actinium phosphide (No. 225) (temperature: 900, bands: hse06, carriers: electrons, doping: 19) was studied in derived from AMSET without the carriers' screening of phonons (r2SCAN's bands fitted to HSE06's, with spin-orbit coupling), and from the phonons' Boltzmann equation (r2SCAN), where its figure of merit zT at 900 K and optimal electron doping, with κ_l scaled from its 300 K value equals 0.43.

A (10-12) slab of ScTi2B6 (No. 166) was studied in r²SCAN, where its workfunction equals 4.0 eV.

LaInW2O8 (I-4) was studied in r²SCAN, where its shear modulus G equals 24 GPa and its Young modulus equals 65 GPa.

K2MgGeO4 (No. 29) was studied in r²SCAN, where its calculated smallest direct gap equals 4.37 eV.

Within r2SCAN+rVV10, Li5Ir4F (P63/mmc) is found to have a spin polarization of the current (negative for minority spin) of 0.00 %, a root-mean-square Fermi speed ⟨v_F²⟩^(1/2) of 6.66 10⁵ m/s, a lowest plasma frequency ω_p along any direction of 0.10 eV, a bulk resistivity times mean free path, ρ_0λ of 9.1 10⁻¹⁶ Ω m², a best-axis resistivity scaling figure of merit ρ_0 × λ of 6.1 10⁻¹⁶ Ω m² and a maximum directional plasma frequency ω_p,max of 8.19 eV.

AgBiTi2O6 (No. 146) was studied in r²SCAN, where its volumetric mass density equals 7.07 g/cm^3, its E_compound − E_competing phases equals 52 meV/atom and its cohesive energy per atom equals 5.45 eV per atom.

silica (No. 82) was studied in r2SCAN, for one domain at 0 K, where its unsigned longitudinal piezoelectric modulus d in the c direction equals 0.0 pC/N.

GdScN2 (R-3m) was studied in r²SCAN, where its volume per atom equals 13 Å3/atom.

Al2WO6 (No. 192) was studied in r2SCAN0, where its calculated energy gap equals 6.7 eV.

Within r²SCAN, CaNiO3 (Cmcm) is found to have a magnetic moment of 0.0 μB/atom.

Within r²SCAN, MgAl3 (Pm-3m) is found to have a volumetric mass density of 2.54 g/cm^3, an E_compound − E_competing phases of 17 meV/atom, a cohesive energy per atom of 3.12 eV per atom and a DOS at E_F of 0.33 per eV per atom.

A (211) slab of epsilon-Cu3Sn (No. 59) was studied in r²SCAN, where its surface energy per unit area equals 1.1 J/m2.

In the lab, NaYO2 (C2/c) shows a volume of 13.62 Å³/atom (diffraction). sodium yttrium oxide (No. 166) was studied in r²SCAN, where its volume per atom equals 14 Å3/atom.

A (10-14) slab of CaGa2As2 (No. 166) was studied in r2SCAN+rVV10, where its surface energy per unit area equals 0.7 J/m2.

Ti3B3N (No. 63) was studied in r²SCAN, where its volumetric mass density equals 4.79 g/cm^3, its E_compound − E_competing phases equals 20 meV/atom, its cohesive energy per atom equals 6.64 eV per atom and its DOS at E_F equals 0.28 per eV per atom.

Within r2SCAN+rVV10, KNaAl2Sb8 (No. 11) is found to have a K_0 of 26 GPa.

Within r2SCAN+rVV10, the (111) surface of spinel MgRh2O4 (Fd-3m) is found to have a surface energy per unit area of 2.2 J/m2.

Within phonons at Γ and the response to a field (r2SCAN+rVV10), Pb2SeS (R-3m) (temperature: 900, bands: hse06, carriers: holes, doping: 19) is found to have a low-frequency dielectric constant used as input to AMSET of 206.3 and an effective polar optical phonon energy ħω_po of 23 meV.

Ti7Cd3C4 (R-3m) was studied in r²SCAN, where its volumetric mass density equals 6.00 g/cm^3, its E_compound − E_competing phases equals 42 meV/atom, its cohesive energy per atom equals 5.41 eV per atom and its DOS at E_F equals 0.34 per eV per atom.

Zn2GeS2 (No. 44) was studied in r²SCAN, where its volumetric mass density equals 4.38 g/cm^3, its E_compound − E_competing phases equals 50 meV/atom and its cohesive energy per atom equals 3.28 eV per atom.

Cu3Ni2VO6 (No. 12) was studied in r²SCAN, where its highest magnetic moment on any atom equals 1.54 Bohr magnetons, its saturation magnetisation μ_0M_s equals 0.36 T, its abs(P(E_F)) equals 100 % and its energy of the lowest non-ferromagnetic order relative to the ferromagnetic state equals 4 meV per magnetic atom.

LaB2N3 (No. 4) was studied in r²SCAN, where its calculated smallest direct gap equals 2.75 eV.

Within r²SCAN, Li2La2Pr4Ga (No. 107) (remark: 4f moments left out) is found to have a magnetic moment of 0.0 μB/atom.

Within r2SCAN+D4, beta-GaS (P63/mmc) is found to have a shear modulus G of 22 GPa and a Young modulus of 54 GPa.